First-principles data

Formula  Space group  Method  Calculated E_gap [eV]  measured
Sc16Ge15SiO56  R-3m, no. 166  HSE  5.57  -
2H-tantalum(IV) telluride  P6_3/mmc, no. 194  rev-vdW-DF2  0.00  TaTe2 (C2/m): band gap = 0 eV (metallic, no gap)